Calculated properties

As measured, BaZr0.5Sn0.5O3 (alloy, Pm-3m) at ambient pressure has a band gap of 4.2 eV (UV-vis diffuse reflectance at room temperature). With r²SCAN, we obtain for SnZrBa$_{2}$O$_{6}$ [Fm-3m] (P = 8 GPa) a calculated electronic band gap of 5.27 eV.
With LDA, we obtain for a 2D sheet of W$_{2}$HfS$_{3}$Se$_{3}$ (+1.5% in-plane biaxial strain) (remark: doubtful) an ionization energy of 5.86 eV.
Calculations on GdSm [P6$_{3}$/mmc] with PBEsol yield a mass per unit volume of 7.848 g/cm^3, a nearest-neighbor distance averaged over all atoms of 3.578 Å, a length of lattice vector a of 3.589 Å, a c of 11.67 Å and an average distance from the Gd site to its 12 nearest neighbors of 3.584 Å.
With WC, we obtain for CoMnLi$_{2}$P$_{2}$ [P-4m2] a DOS within ~0.2 eV of E$_{F}$ of 0.550 states/eV per atom.
Calculations on MnNa$_{2}$Cl$_{4}$ [Pbam] (FM spin arrangement) with RPBE yield a maximum local spin moment of 4.692 μB.
With PBEsol, we obtain for ZrTiCN [R3m] a V/N of 10.9 Å^3/atom.
In the lab, ScNbO4 (monoclinic wolframite-type, P2/c) shows a band gap of 4.8 eV (powder, UV-vis diffuse reflectance). Calculations on ScNbO$_{4}$ (scandium orthoniobate) [P-4m2] with HSE06+D3(BJ) yield a calculated electronic band gap of 3.33 eV.
In the lab, unstrained HgSe (F-43m) shows a highest zone-centre phonon of 132 cm⁻¹ (far-infrared reflectivity). With PET-MAD-S 1.6+D3(BJ) (machine-learned potential), we obtain for cinnabar-type HgSe [P3221] (+2.25% biaxial strain in the (0001) plane, other dimensions held) (remark: without LO-TO splitting) a highest-frequency Γ mode without LO–TO splitting of 228 1/cm.
Calculations on SnHfSr$_{2}$O$_{6}$ [Fm-3m] (P = 3 GPa) with r²SCAN yield a V/N of 13.4 Å^3/atom.
With PBE+U, we obtain for CdMn2P2O10 [Fddd] a formation enthalpy of -2.12 eV/atom.
With SevenNet-l3i5 (machine-learned potential), we obtain for ZnCdMg$_{2}$O$_{4}$ [P4mm] (remark: without LO-TO splitting) a highest-frequency Γ mode without LO–TO splitting of 542 1/cm.
Experiment gives unstrained NaNbO3 (orthorhombic perovskite, Pbcm) a band gap of 3.45 eV. Calculations on T2-phase sodium metaniobate (-0.5% (100) biaxial strain) with LDA yield a calculated electronic band gap of 1.54 eV.
With PBE+D3(BJ), we obtain for ordered In$_{0.75}$Ga$_{0.25}$Se [P3m1] (ε_[1-100] = +0.75%, uniaxial) a strain energy of 0.267 meV/atom and a uniaxial stress (tension positive) of 0.439 GPa.
With PBE, we obtain for ordered Sc$_{0.5}$Al$_{0.5}$N [P4/mmm] a modulus of rigidity (Hill average) of 167.3 GPa, a VRH-averaged elastic modulus E of 397.4 GPa, a second-order elastic constant C$_{11}$ of 462.9 GPa, a second-order elastic constant C$_{12}$ of 44.92 GPa and a second-order elastic constant C$_{13}$ of 131.1 GPa.
Calculations on VTa$_{3}$O$_{10}$ [Pm] with MACE-MPA-0 (machine-learned potential) yield a V/N of 13.8 Å^3/atom.
Calculations on Si$_{2}$CGe [R3m] with r²SCAN+rVV10 yield a calculated electronic band gap of 0.00 eV.